Computed values

crystal; symmetry; system; method; remark; V/N [Å^3/atom]; measured
VNbO4; Cmmm; at 16 GPa; PBEsol; -; 10.1; -
GeSn5N8; I-4; -; PBE; -; 14.7; -
KLi2AuO2; I4mm; uniaxially strained by +0.5% along [110]; SevenNet-0 (machine-learned potential); -; 15.2; -
orthorhombic magnesium germanium nitride; Pna2_1; -; optB88-vdW; -; 12.1; -
silicon(IV) oxide; I4/mmm; uniaxially strained by -3% along [100]; r²SCAN; -; 17.2; unstrained SiO2 (P3221): volume 12.56 Å³/atom (diffraction)
anatase TiO2; I41/amd; -; LDA; -; 11.0; volume 11.36 Å³/atom (diffraction)
Hf2Ti3VN6; Cm; uniaxially strained by +0.5% along [001]; r²SCAN; -; 10.2; -
tin(IV) oxide; Fddd; -; PBEsol; -; 22.9; SnO2 (P42/mnm): volume 11.92 Å³/atom (diffraction)
tetragonal diruthenium trisilicide; P-4c2; -; PET-MAD-S 1.6+D3(BJ) (machine-learned potential); -; 13.6; volume 13.47 Å³/atom (diffraction)
Mo2SSe2Te; P21/m; -1.2% biaxial strain in the (001) plane; r²SCAN+D3(BJ); -; 21.2; -
Sb3Ga4As7; R3m; -; PBE; doubtful: the cells may differ in a second way, such as a distortion that only some of them made, so their differences needn't come from the stated change; 25.3; -
Cd2SSe; P3m1; ε_biax = -3% in the (0001) plane; PBE; -; 27.2; -